Simulation summary

1T-CrTe2 (P-3m1), 2D sheet, 1L
functional: r2SCAN+rVV10
calculated band gap: 0.00 eV

hexagonal-diamond Ge(11-20) (P63/mmc), 12.2 Å thick hydrogen-passivated film
functional: SCAN
electron affinity: 3.50 eV

AlCo6Nb (P4/mmm)
functional: r²SCAN
density of states within about 0.4 eV of the Fermi level: 0.838 states/eV per atom
spin polarisation near the Fermi level: -74.36 %
largest spin moment on one atom: 1.579 μB

ordered Sn0.25Ge1.75C (Cm), point defect Al_Ge (site 1 of 7), 1 in every 21 substituted
functional: GFN1-xTB (tight binding)
density of states within about 0.4 eV of the Fermi level: 0.070 states/eV per atom

CdHgSe2 (P3m1), (11-20) surface, 8.8 Å film
functional: GGA-PBE
ionization potential: 5.66 eV

NiO (R-3m), point defect V_Ni (q = 0), 28 atoms per supercell
functional: PBEsol+U
calculated widest gap near the Fermi level: 2.538 eV
calculated gap between filled and empty levels: 0.000 eV
experimental value: undoped NiO (R-3m): band gap 4.0 eV (powder, O K-edge x-ray emission and absorption)

CoMoNiSi3(11-20) (R3m), d_slab = 5.7 Å
functional: GGA-PBEsol
work function: 4.62 eV

cubic BaO3Sn
functional: optB86b-vdW
bulk modulus: 146 GPa
experimental value: bulk modulus 176 GPa (cubic perovskite, powder, 300 K, high-pressure synchrotron x-ray diffraction)

C5Si3Ta2 (Cm)
functional: PW91
remark: doubtful
density of states within about 0.4 eV of the Fermi level: 0.226 states/eV per atom

CO3Pb, slab model of the (010) surface, with a thickness of about 8 Å
functional: WC
electron affinity: 3.26 eV

Cl2KTl(10-10) (P-3m1), d_slab = 7.5 Å
functional: DFT-LDA
remark: doubtful: it includes the strain energy of another functional's geometry
surface energy: 0.21 J/m²

hercynite (Al2FeO4), point defect V_Fe (q = 0), 28 atoms per supercell
functional: GGA-PBE
remark: doubtful: the average over energy may be far from the value at the Fermi level itself, and can even change the other way
density of states within about 0.4 eV of the Fermi level: 0.190 states/eV per atom
spin polarisation near the Fermi level: -44.85 %